DFT results

optB86b-vdW gives α-BeCl2 [Ibam] a formation enthalpy of -1.61 eV/atom. In experiments on BeCl2 (Ibam), the formation enthalpy is -490.8 kJ/mol (orthorhombic, 298 K).
GGA-PBE gives hexagonal Zn2Mo3O8 [P63mc, No. 186] an average volume per atom of 11.3 Å3/atom. Measurements on it find a volume of 11.00 Å³/atom (18 K, diffraction).
r²SCAN+rVV10 predicts that rhombohedral sodium metaborate (NaBO2) [R-3c, No. 167] has a formation enthalpy of -2.46 eV/atom. In the lab, NaBO2 (R-3c) shows a formation enthalpy of -234 kcal/mol (polycrystal, 298 K, solution calorimetry).
revPBE+D3 predicts that rocksalt potassium chloride [Fm-3m, No. 225] has a frequency of the q = 0 transverse optical mode of 139 cm-1. In the lab, it shows a zone-centre TO phonon of 142 cm⁻¹ (infrared reflectivity oscillator fit).
optB86b-vdW gives orthorhombic Ni4B3 [Pnma, No. 62] an average volume per atom of 8.3 Å3/atom. In experiments on it, the volume is 8.36 Å³/atom (diffraction).
G₀W₀@HSE06 with spin-orbit coupling predicts that spinel zinc chromite (cell and ions relaxed in r2SCAN+U) has a calculated band gap of 5.23 eV.
optB86b-vdW predicts that In4Se3 [Pnnm] has an average volume per atom of 27.9 Å3/atom.
CAM-B3LYP gives antifluorite sodium telluride (based on the r²SCAN-rVV10 crystal structure) a calculated Eg (direct) of 5.49 eV.